A (11-20)-oriented surface of Tl3BaCdTa3O14 [R-3m] was studied in r2SCAN (remark: a learned potential puts a cut that couldn't be used 0.09 J/m² lower), where its semilocal ionization energy equals 6.83 eV and its semilocal EA equals 5.47 eV. Hf2ReRh [P4/mmm] was studied in r2SCAN, where its computed band-gap energy equals 0.00 eV. Within r2SCAN, the (21-30) surface of Hf5Ge3B [P63/mcm] is found to have a surface energy γ of 1.93 J m⁻². When Cr (Im-3m) is measured, the density is 7.19 g/cm³ (wrought metal). When Cr (bcc, Im-3m) is measured, the cohesive energy is 95 kcal/mol (heat of sublimation). Within r2SCAN, chromium [Im-3m] (without spin polarization) is found to have a density ρ of 7.63 g/cc, an energy of cohesion of 3.23 eV/atom and a DOS at the Fermi level of 0.585 per eV per atom. AcAt3 [P63/m] was studied in r²SCAN+rVV10, where its density ρ equals 7.87 g/cc and its formation energy ΔEcp relative to the most competing phases equals -254 meV per atom. KCu2PS4 [I-42m] was studied in HSE06+D3, where its formation energy from the elements equals -0.62 eV/atom. A neutral bromine-site vacancy (VBr) in Ba2AgBr3 [P21/m] was studied in r²SCAN+rVV10, where its total magnetic moment difference (cell with one vacancy minus perfect cell) equals 1 Bohr magnetons. Within r2SCAN, Ba2Sr4Al3Sb3O18 [P-3m1] is found to have an incompressibility of 173 GPa. Within r2SCAN, Nb5WOs2 [R-3m] is found to have a density ρ of 12.91 g/cc, a formation energy ΔEcp relative to the most competing phases of 9 meV per atom, an energy of cohesion of 7.30 eV/atom and a DOS at the Fermi level of 0.41 per eV per atom. SmNiAsO [P4/nmm] was studied in r2SCAN, where its incompressibility equals 103 GPa. Within HSE06, Zn5In4As4Te5 [Cmc21] is found to have a computed smallest direct band-gap energy Eg,dir of 1.07 eV. Within HSE06, CaPaF6 [Fm-3m] is found to have a computed smallest direct band-gap energy Eg,dir of 3.57 eV. Within r2SCAN, LuGe2O5F [Pnma] is found to have a formation energy from the elements of -2.54 eV/atom. Within the study of adsorption in HSE06 (starting from r²SCAN's structures), a (010)-oriented surface of M-fergusonite samarium niobate is found to have an energy of adsorption of OH from the Heyd–Scuseria–Ernzerhof (HSE06) functional of 2.28 eV. Within r2SCAN, OsSeS [Pmn21] is found to have a cell volume per atom of 17.0 A^3/atom. Within r²SCAN+U, PbNi2O3 [P4/nmm] is found to have a largest local moment of 1.65 Bohr magnetons, a saturation magnetisation μ_0M_s of 0.00 T and a FM stabilisation energy against the most favourable competing order of -89.3 meV per magnetic atom. Pd13Ge2 [P-1] was studied in r2SCAN, where its shear modulus equals 33 GPa and its Young's modulus of elasticity equals 94 GPa. Experiment gives InAsO4 (phase not stated) a formation enthalpy of -233.8 kcal/mol (298 K). Within r²SCAN+rVV10, indium arsenate [P21/c] is found to have a formation energy from the elements of -1.62 eV/atom. Within r2SCAN, AgReO3 [Pn-3] (remark: the magnetic order is undecided) is found to have a largest local moment of 0.13 Bohr magnetons, a saturation magnetisation μ_0M_s of 0.06 T, a modulus of the electron spin polarization P(EF) of 17 % and a FM stabilisation energy against the most favourable competing order of 2 meV per magnetic atom. Experimentally, CuNbO3 (C2/m) has a volume of 13.54 Å³/atom (diffraction). Within r2SCAN, CuNbO3 [P-1] is found to have a cell volume per atom of 14.4 A^3/atom. A (130)-oriented surface of HfW2B3 [Cmcm] was studied in r2SCAN, where its surface energy γ equals 2.91 J m⁻². Zn2Ni(BF4)2F6 [R-3] was studied in r²SCAN+rVV10, where its magnetic moment equals 0.00 μB per atom. The (10-13) surface of Mg6Pd5HfBr36 [P321] was studied in r2SCAN, where its surface energy γ equals 0.12 J m⁻². NaLa2Al3Hf2O12 [I41/acd] was studied in an estimate of Ce³⁺'s light (r²SCAN+U ΔSCF and a learned potential's force constants, scaled to measurement), where its estimated Ce³⁺ 5d→4f emission energy equals 2.69 eV.